Simulation summary

compound	functional	calculated band gap [eV]	measured
monoclinic Cu2GeS3	HSE06	1.2	band gap 1.59 eV (exciton photoluminescence)